DFT results

Compound	Space group	Method	Result	experiment
SrAgP	P6_3/mmc	evGW0	computed band gap 0.73 eV	-
CaFeO2	I4_1/amd	hybrid DFT (HSE06)	volume 12.0 Å³ per atom	CaFeO2 (P4/mmm): volume = 12.69 Å³/atom (diffraction)